Simulation summary

compound & symmetry & theory & remark & result & measured \\
\hline
BeMn2O3 & Imm2 & PET-OMat-S (machine-learned potential) & not the ground state & Voigt–Reuss–Hill shear modulus 42.58 GPa; Young's modulus (Voigt–Reuss–Hill average) 114.4 GPa; Hill-averaged Poisson ratio 0.343; speed of sound (longitudinal, polycrystalline) 6.631 km/s; speed of sound (shear waves, polycrystal) 3.239 km/s; θ$_{D}$ from elastic constants 481.6 K & - \\
HgNa$_{2}$Te & Fm-3m & PET-OMat-S (machine-learned potential) & - & Voigt–Reuss–Hill shear modulus 11.51 GPa; Young's modulus (Voigt–Reuss–Hill average) 29.12 GPa; elastic constant C$_{11}$ 41.63 GPa; elastic constant C$_{12}$ 10.25 GPa; elastic constant C$_{44}$ 9.33 GPa; Hill-averaged Poisson ratio 0.266 & - \\
Be & P6$_{3}$/mmc & PET-OMAD-S (machine-learned potential) & - & Voigt–Reuss–Hill shear modulus 133.7 GPa; Young's modulus (Voigt–Reuss–Hill average) 292.1 GPa; elastic constant C$_{11}$ 280.2 GPa; elastic constant C$_{12}$ 39.35 GPa; elastic constant C$_{13}$ 32.03 GPa; elastic constant C$_{33}$ 308.2 GPa & shear modulus 143 GPa (hcp), Young's modulus 287 GPa (293 K), C11 292.3 GPa (hcp, single crystal, 298 K), C12 26.7 GPa (hcp, single crystal, 298 K), C13 14 GPa (single crystal, 300 K), C33 342 GPa (single crystal) \\
Al$_{4}$In$_{3}$P$_{7}$ & R3m & PET-OMat-S (machine-learned potential) & - & Voigt–Reuss–Hill shear modulus 37.95 GPa; Young's modulus (Voigt–Reuss–Hill average) 96.67 GPa; elastic constant C$_{11}$ 127.1 GPa; elastic constant C$_{12}$ 45.73 GPa; elastic constant C$_{13}$ 38.36 GPa; elastic constant C$_{33}$ 142.1 GPa & - \\
Hg$_{2}$ZnTe$_{3}$ & I-4m2 & PET-MAD-S 1.6 (machine-learned potential) & - & Voigt–Reuss–Hill shear modulus 15.58 GPa; Young's modulus (Voigt–Reuss–Hill average) 41.59 GPa; elastic constant C$_{11}$ 65.78 GPa; elastic constant C$_{12}$ 22.34 GPa; elastic constant C$_{13}$ 36.40 GPa; elastic constant C$_{33}$ 56.49 GPa & - \\
ZrHfC & Pmn2$_{1}$ & PET-OMat-S (machine-learned potential) & - & Voigt–Reuss–Hill shear modulus 94.15 GPa; Young's modulus (Voigt–Reuss–Hill average) 237.2 GPa; Hill-averaged Poisson ratio 0.260; speed of sound (longitudinal, polycrystalline) 5.590 km/s; speed of sound (shear waves, polycrystal) 3.185 km/s; θ$_{D}$ from elastic constants 411.5 K & - \\
CsGeF$_{3}$ & P2$_{1}$/m & DFT (PBEsol) & - & Voigt–Reuss–Hill shear modulus 6.44 GPa; Young's modulus (Voigt–Reuss–Hill average) 16.71 GPa; frequency of the highest optical mode at Γ in the computed cell 539.8 1/cm; Hill-averaged Poisson ratio 0.297; speed of sound (longitudinal, polycrystalline) 2.393 km/s; speed of sound (shear waves, polycrystal) 1.286 km/s & - \\
ZrBa$_{6}$Se$_{2}$S$_{6}$ & Fm-3m & DFT (PBEsol) & - & Voigt–Reuss–Hill shear modulus 24.28 GPa; Young's modulus (Voigt–Reuss–Hill average) 61.24 GPa; elastic constant C$_{11}$ 93.46 GPa; elastic constant C$_{12}$ 17.36 GPa; elastic constant C$_{44}$ 17.83 GPa; frequency of the highest optical mode at Γ in the computed cell 281.4 1/cm & - \\